Calculations on Rb2K2BeAsP (space group R3m) with HSE06 yield a cell volume per atom of 35.7 Å³/atom.

Calculations on tetragonal Ba₄H₄At₃I (space group #107) with PBEsol yield a cell volume per atom of 28.5 Å³/atom.

With HSE06, we obtain for In2TaAlB8 (space group P6/mmm) a cell volume per atom of 11.2 Å³/atom.

With LDA, we obtain for trigonal TiSTe (space group #164) (under biaxial strain of -1.5% in the (0001) plane) a cell volume per atom of 20.3 Å³/atom.

With vdW-DF2, we obtain for cubic CuAgIrTi (space group #216) a cell volume per atom of 16.1 Å³/atom.

With BEEF-vdW, we obtain for orthorhombic Al₄PtRh₃ (space group #47) (pressure: 3 GPa) a cell volume per atom of 13.7 Å³/atom.

With r2SCAN+D3(BJ), we obtain for monoclinic Pt₂Sn₂S₆TeSe (space group #8) a cell volume per atom of 22.3 Å³/atom.

Calculations on orthorhombic Cu₄K₃RbO₄ (space group #44) with HSE06 yield a cell volume per atom of 22.7 Å³/atom.

Calculations on MgNi3Ag2 (space group P-3m1) with MS0 yield a cell volume per atom of 13.4 Å³/atom.

Calculations on hexagonal GaRuSc (space group #189) with HISS yield a cell volume per atom of 16.0 Å³/atom.

With PET-OMat-S+D3(BJ) (machine-learned potential), we obtain for NaInBr4 (space group I-4) a cell volume per atom of 36.6 Å³/atom. Experimentally, NaInBr4 (P212121) has a volume of 32.80 Å³/atom (diffraction).

With r²SCAN, we obtain for tetragonal Ir₂ZrAs₂ (space group #139) a cell volume per atom of 17.3 Å³/atom.

Calculations on trigonal MoNbSSe₃ (space group #156) with r2SCAN+D3(BJ) yield a cell volume per atom of 20.6 Å³/atom.

With PET-OMat-S (machine-learned potential), we obtain for tetragonal Pt₄GeSi (space group #99) a cell volume per atom of 15.8 Å³/atom.

With r²SCAN, we obtain for monoclinic GeSi₃C₆ (space group #8) (pressure: 15 GPa) a cell volume per atom of 9.2 Å³/atom.

With PBEsol, we obtain for monoclinic Nb₃Ta₃As₃Sb₂P (space group #5) (pressure: 2 GPa) a cell volume per atom of 17.8 Å³/atom.

With PBEsol, we obtain for MnP-type PdSi (space group #62) (under biaxial strain of -3% in the (001) plane) a cell volume per atom of 14.1 Å³/atom. Measurements on unstrained PdSi (Pnma) find a volume of 14.51 Å³/atom (diffraction).

Calculations on tetragonal Mg₄PbSeTe₄ (space group #139) with vdW-DF-cx yield a cell volume per atom of 26.6 Å³/atom.

With PBEsol, we obtain for stannite Cu2HgSnSe4 (space group I-42m) a cell volume per atom of 24.1 Å³/atom. In the lab, it shows a volume of 24.25 Å³/atom (diffraction).

Calculations on rutile HfO₂ (under biaxial strain of -2% in the (001) plane) with r²SCAN yield a cell volume per atom of 12.1 Å³/atom. Measurements on unstrained HfO2 (P21/c) find a volume of 11.53 Å³/atom (diffraction).

With optB88-vdW, we obtain for AlB2N3 (space group Imm2) (+1% biaxial strain in the (010) plane) a cell volume per atom of 7.6 Å³/atom.

Calculations on orthorhombic TaGa₂AsO₈ (space group #65) with SevenNet-l3i5 (machine-learned potential) yield a cell volume per atom of 10.7 Å³/atom.

Calculations on Zr2AgAl (space group Cmmm) with HSE03 yield a cell volume per atom of 19.4 Å³/atom.

With optB88-vdW, we obtain for CdI2-type SiS2 (space group P-3m1) a cell volume per atom of 18.4 Å³/atom. When SiS2 (I-42d) is measured, the volume is 21.34 Å³/atom (diffraction).

With HSE06, we obtain for monoclinic AuPd (space group #12) a cell volume per atom of 16.2 Å³/atom.

With r²SCAN, we obtain for tetragonal Ga₅In₂As₇ (space group #119) a cell volume per atom of 24.3 Å³/atom.

With PBEsol, we obtain for CdHg3SSeTe2 (space group Amm2) a cell volume per atom of 30.5 Å³/atom.

With r²SCAN, we obtain for tetragonal Ni₃Ca₂P₄ (space group #115) a cell volume per atom of 15.3 Å³/atom.

Calculations on trigonal In₃PtPd₂ (space group #164) with WC yield a cell volume per atom of 17.7 Å³/atom.

Calculations on tetragonal Ag₁₀ZrHf (space group #139) with PBEsol yield a cell volume per atom of 17.4 Å³/atom.

With HSEsol, we obtain for Ag3Sb11 (space group Cm) a cell volume per atom of 32.4 Å³/atom.

Calculations on tetragonal InAuSc₂ (space group #123) (pressure: 1 GPa) with HISS yield a cell volume per atom of 20.8 Å³/atom.